With WC, we obtain for cubic Zn2Pu (Fd-3m, no. 227) a calculated band gap of 0.00 eV.

Calculations on monoclinic Pb5SrTe6 (C2/m, no. 12) (biaxially strained by +1.5% in the (001) plane) with revPBE0 yield a calculated band gap of 2.13 eV.

Calculations on tetragonal magnesium fluoride (biaxially strained by +2% in the (110) plane) with DFT-PBEsol yield a calculated band gap of 6.66 eV. Experimentally, unstrained MgF2 (P42/mnm) has a band gap of 12.4 eV (reflectance).

With DFT-r2SCAN, we obtain for hexagonal AuSrAs (P-6m2, no. 187) (biaxially strained by +1.2% in the (0001) plane) a calculated band gap of 0.00 eV.

Calculations on a nanosheet of ScGeBiTe4 (biaxial in-plane strain ε = +1.5%) with GW (G₀W₀@PBEsol) yield a calculated band gap of 1.28 eV.

Calculations on CdSnSeTe (Amm2) with HISS yield a calculated band gap of 0.00 eV.

Calculations on cubic TaK2Br6 (Fm-3m, no. 225) (uniaxial ε_[110] = +2.4%, ε_⊥ = 0) with DFT-HSE06 yield a calculated band gap of 0.00 eV.

Calculations on tetragonal ZrHfSi2O8 (P-42m, no. 111) with DFT-HSE06 yield a calculated band gap of 4.14 eV.